RaIrPtO6 (P312) by GGA-PBEsol -> lattice constant a 5.317 Å, lattice constant c 5.705 Å, density 8.432 g/cm³, mean distance to the nearest neighbour 2.044 Å
MoRuIrO6 (P3m1) by MACE-MPA-0 (machine-learned potential) -> volume 10.2 Å³/atom
HfZrTaS6 (R3), on the lattice of HfZrTaSe6 by HSE06+D3(BJ) -> computed band gap 0.00 eV
Cd5HgSe4Te2 (P3m1) by SOGGA -> volume 30.0 Å³/atom
Co4AlB (I422), spins parallel by GGA-PBEsol (remark: doubtful) -> net magnetic moment 0.61 μB/atom
Sn4Pb2S3Te3 (P3m1) by GGA-PBEsol (remark: doubtful: the gap is so narrow that the bands may be crossed or inverted) -> computed band gap 0.03 eV
Mg4Ge3Se5Te2 (R3m), -1% biaxial strain in the (0001) plane by HSE06 -> volume 22.4 Å³/atom
MgCd2Sn2Se5 (R-3m), R-3m order with 20% unlike pairs by r²SCAN -> formation energy -0.70 eV/atom
MgRuIrSn (F-43m) by MACE-MPA-0 (machine-learned potential) -> bulk modulus 171 GPa
Hf2TaGe2 (P4/mbm) by BEEF-vdW -> volume 18.1 Å³/atom
tin carbide (P-4m2) by SCAN+rVV10 -> volume 17.0 Å³/atom
C10H24Cu2N4O8 (P-1) by LDA+U (remark: not the ground state; doubtful) -> hole mass (harmonic mean over directions) 2.772 m_e
CoAgCu2 (P2/m) by MACE-MPA-0 (machine-learned potential) -> bulk modulus 132 GPa
Ti2Nb2CrN5 (R3m) by GGA-PBEsol -> density 6.974 g/cm³, mean distance to the nearest neighbour 2.106 Å, lattice constant a 3.008 Å, lattice constant c 73.59 Å
NbV5 (Cmmm) by GGA-PBEsol (remark: without LO-TO splitting) -> highest zone-center phonon frequency 274 cm-1
TaPd3 (Pmmn) by PET-OMat-S (machine-learned potential) -> volume 15.5 Å³/atom; vs measured: TaPd3 (I4/mmm): volume 15.01 Å³/atom (diffraction)
AlB2-type magnesium diboride by r²SCAN -> density 2.671 g/cm³, mean distance to the nearest neighbour 2.010 Å, lattice constant a 3.065 Å, lattice constant c 3.510 Å, mean distance from the Mg site to its 12 nearest neighbours 2.492 Å; vs measured: density 2.57 g/cm³, a = 3.084, c = 3.522 Å (AlB2 type)
epsilon-bismuth oxide, -3.6% biaxial strain in the (001) plane, other dimensions held by GGA-PBEsol -> hole mass (harmonic mean over directions) 0.693 m_e, energy relative to the unstrained cell 17.11 meV/atom, mean in-plane stress, positive in tension -4.341 GPa
KGaBiH (P3m1) by HSE06 -> computed band gap 0.40 eV
cesium tetrafluoromanganate(II) (Fmmm) by LDA -> mean electron effective mass 0.55 m_e
MnGeBr4 (C2/m) by LDA+U -> net magnetic moment 0.83 μB/atom
C10H16N2O2 (P-1), at 1.5 GPa by GW (G0W0 from PBEsol) -> computed smallest direct gap 5.097 eV
La2Sc6SbAs7 (Imm2) by SevenNet-l3i5 (machine-learned potential) -> bulk modulus 72 GPa
CoGaO3 (P6_3/mmc) by MACE-MPA-0 (machine-learned potential) -> bulk modulus 151 GPa